Computed values

Ba2SrTe3 in P-3m1 by DFT (r2SCAN) => cell volume per atom 42 Å³ per atom
Ni5AsTe2 in I4/mmm by DFT (LDA) => cell volume per atom 15 Å³ per atom
InGa3Al2P2As4 in P1 by GFN1-xTB (tight binding) => cell volume per atom 23 Å³ per atom
HgP2 in I4_122 by DFT-PBEsol => cell volume per atom 22 Å³ per atom
Sc2AlGaN4 in C2/m, (001)-plane biaxial strain: +2.4% by PET-OMAD-S (machine-learned potential) => cell volume per atom 10 Å³ per atom
Ca2NCl in P6_3/mmc by PET-OMat-S (machine-learned potential) => cell volume per atom 19 Å³ per atom
NbMo5 in Cmmm by DFT (LDA) => cell volume per atom 15 Å³ per atom
Li4CuNBrCl in Imm2, (010)-plane biaxial strain: -0.5% by DFT (r2SCAN) => cell volume per atom 16 Å³ per atom
Pd5Sn in C2/m by DFT (r2SCAN) => cell volume per atom 16 Å³ per atom
alpha-Zr2N2S by PET-OMAD-S (machine-learned potential) => cell volume per atom 14 Å³ per atom [measured: volume = 14.43 Å³/atom (diffraction)]
Cu4Al3GaGe4 in I4mm by AM05 => cell volume per atom 15 Å³ per atom
In4Al2NSbAs4 in Pm, uniaxial [100] strain of +1% by PBE0-1/3 => cell volume per atom 25 Å³ per atom
Ti2AlN in P6_3/mmc by r2SCAN+rVV10 => cell volume per atom 13 Å³ per atom
Ga2AlN2P in Imm2 by hybrid DFT (HSE06) => cell volume per atom 14 Å³ per atom
Mg2Hg2ZnS5 in R3m by PET-OMat-S (machine-learned potential) => cell volume per atom 24 Å³ per atom
VW in Pm-3m by DFT-PBEsol => cell volume per atom 14 Å³ per atom